{"compound": "Co5Pt2", "space_group": "C2/m", "method": "r2SCAN meta-GGA", "density [g/cm^3]": 13.23, "decomposition energy ΔE_d (compound minus competing phases) [meV/atom]": 56, "cohesive energy [eV atom⁻¹]": 5.06, "total DOS at the Fermi energy [per eV per atom]": 0.79}
{"compound": "B2CdFKO6Zn2", "space_group": "P-31c", "method": "an optimally tuned hybrid (PBE-based, with a spin-orbit correction)", "calculated E_g^dir − E_g (optimally tuned hybrid) [eV]": 0.37}
{"compound": "CCuKO3", "space_group": "Ibca", "method": "r2SCAN meta-GGA", "remark": "no self-trapped carrier was found", "hole self-trapping energy [eV]": 0.00}
{"compound": "antiferroelectric orthorhombic lead hafnate", "experiment": "bulk modulus = 142 GPa (orthorhombic perovskite)", "method": "r²SCAN+rVV10", "B_0 [GPa]": 144}
{"compound": "Ga5Ge7Mo2NbTi3", "space_group": "C2", "method": "OFR2", "magnetic moment [μB/atom]": 0.0}
{"compound": "Al2S2Si", "space_group": "R-3m", "method": "r²SCAN+D4", "magnetic moment [μB/atom]": 0.0}
{"compound": "Al3Cu26PtSc6", "space_group": "P-4m2", "system": "(103) surface plane", "method": "r2SCAN meta-GGA", "surface energy [J/m2]": 1.7}
{"compound": "Ni4Pd5ScTi2", "space_group": "P4/mmm", "system": "(001) surface plane, no spin", "method": "r2SCAN meta-GGA", "surface energy [J/m2]": 2.0}
{"compound": "Re4Ta3Ti", "space_group": "R-3m", "system": "(12-38) surface plane", "method": "r2SCAN meta-GGA", "surface energy [J/m2]": 3.6}
{"compound": "otavite (cadmium carbonate)", "experiment": "density = 5.0265 g/cm³ (calcite type (otavite), 299 K, X-ray diffraction)", "method": "r2SCAN meta-GGA", "density [g/cm^3]": 4.98, "decomposition energy ΔE_d (compound minus competing phases) [meV/atom]": -186, "cohesive energy [eV atom⁻¹]": 4.95}
{"compound": "CaGaAlSi", "space_group": "P-3m1", "method": "r2SCAN meta-GGA", "decomposition energy ΔE_d (compound minus competing phases) [meV/atom]": 17, "total DOS at the Fermi energy [per eV per atom]": 0.20}
{"compound": "B2 PdCu", "space_group": "Pm-3m", "experiment": "volume = 13.34 Å³/atom (diffraction)", "method": "revTPSS", "V/N [Å^3/atom]": 13}
{"compound": "AlGeNdO6Sr", "space_group": "R3", "system": "(01-18) surface plane", "method": "r2SCAN meta-GGA", "surface energy [J/m2]": 1.5}
{"compound": "CuNi2Pt9ScZn3", "space_group": "Pmmm", "method": "r2SCAN meta-GGA", "density [g/cm^3]": 15.83, "decomposition energy ΔE_d (compound minus competing phases) [meV/atom]": 39, "cohesive energy [eV atom⁻¹]": 5.09, "total DOS at the Fermi energy [per eV per atom]": 0.48}
{"compound": "AsCo3O8", "space_group": "C2/m", "method": "r²SCAN+U", "density [g/cm^3]": 5.10, "decomposition energy ΔE_d (compound minus competing phases) [meV/atom]": 139}
{"compound": "Ga4PaPdSn", "space_group": "Pmm2", "method": "r2SCAN meta-GGA", "shear modulus G [GPa]": 47, "Young's modulus [GPa]": 122}
{"compound": "BFHO4V", "space_group": "P-1", "system": "(10-1) surface plane", "method": "r²SCAN+U+rVV10", "surface energy [J/m2]": 0.2}
{"compound": "CuNb3F18", "space_group": "R-3", "method": "HSE06 hybrid DFT", "calculated band gap [eV]": 3.7}
{"compound": "HgZn7S8", "space_group": "P3m1", "method": "r²SCAN+rVV10", "calculated band gap [eV]": 2.1}
{"compound": "MnNO2Ta", "space_group": "Cc", "method": "r²SCAN+rVV10", "V/N [Å^3/atom]": 11}
{"compound": "Li2Ni23O24", "space_group": "P2/m", "method": "r²SCANh", "V/N [Å^3/atom]": 9}
{"compound": "Ra3SeSi3Sn", "space_group": "Cc", "method": "r²SCAN+rVV10", "density [g/cm^3]": 5.85, "decomposition energy ΔE_d (compound minus competing phases) [meV/atom]": 15, "cohesive energy [eV atom⁻¹]": 4.09}
{"compound": "P2Ra2S6", "space_group": "P-3m1", "method": "G0W0 from r²SCAN", "calculated fundamental band gap from G₀W₀ [eV]": 3.62}
{"compound": "In2TeSe4", "space_group": "C2/m", "method": "r²SCAN+rVV10", "magnetic moment [μB/atom]": 0.0}
{"compound": "MgN2Zr", "space_group": "R3m", "method": "r2SCAN meta-GGA", "density [g/cm^3]": 4.91, "decomposition energy ΔE_d (compound minus competing phases) [meV/atom]": 85, "cohesive energy [eV atom⁻¹]": 5.77}
{"compound": "BaZr6Sn", "space_group": "Cmcm", "method": "r2SCAN meta-GGA", "V/N [Å^3/atom]": 27}
{"compound": "OsRuTi2", "space_group": "Fm-3m", "system": "(210) surface plane", "method": "r2SCAN meta-GGA", "electron work function [eV]": 4.0}
{"compound": "Mg2PtSi", "space_group": "P63/mmc", "method": "r2SCAN meta-GGA", "magnetic moment [μB/atom]": 0.0}
{"compound": "TaNbC", "space_group": "P3m1", "method": "r2SCAN meta-GGA", "B_0 [GPa]": 252}
{"compound": "Ca4O9Ta2", "space_group": "P21/c", "system": "ion: Mn2+", "method": "a hybrid's calculation of manganese's light (HSE06 ΔSCF on r²SCAN+U's structure, scaled to measurement)", "emission energy E_em of Mn²⁺ [eV]": 1.85}
{"compound": "Mg4CdS5", "space_group": "I4/m", "system": "atoms: as cut", "method": "DD-RSH-CAM", "bandgap calculated with the DD-RSH-CAM functional [eV]": 3.65}
{"compound": "HgIn2SnS6", "space_group": "I41/amd", "method": "r²SCAN+rVV10", "shear modulus G [GPa]": 21, "Young's modulus [GPa]": 57}